First-principles data

Na2LiTl2Br5 (C2/m) by HSE06 -> electron effective mass 0.66 m_e
BaCdSn2Te4 (P2/m) by mBEEF -> volume 34.4 Å³/atom
Fr3CsCuBr3 (Amm2) by PBEsol -> hole mass (harmonic mean over directions) 1.560 m_e, shear modulus (Hill average) 4.96 GPa, Young's modulus (Hill average) 12.92 GPa, highest zone-centre vibration of the computed cell 80.69 cm⁻¹, energy of mixing from Fr4CuBr3 and Cs4CuBr3 in the Cmmm structure 1.050 meV/atom, Poisson's ratio (Hill average) 0.302
zinc blende ZnO, -2.4% [001] uniaxial strain by rSCAN -> volume 11.8 Å³/atom [observed: unstrained ZnO (P63mc): volume = 11.90 Å³/atom (293 K, diffraction)]
CaLaNi2Si4 (Amm2) by HSE06 (remark: without LO-TO splitting) -> highest zone-center phonon 393 cm-1
Au4Al2Sn3BiSb2 (I-42m) by optB86b-vdW -> density of states within about 0.4 eV of the Fermi level 0.409 states/eV per atom
YCo3B2 (P6/mmm), at p = 5 GPa by LAK -> calculated band gap 0.00 eV [observed: YCo3B2 (P6/mmm) at ambient pressure: band gap = 0 eV (a metal, no gap)]
TaPt2 (Immm) by MS2 (remark: doubtful: it includes the strain energy of another functional's geometry) -> energy relative to the I4/mmm structure -23.18 meV/atom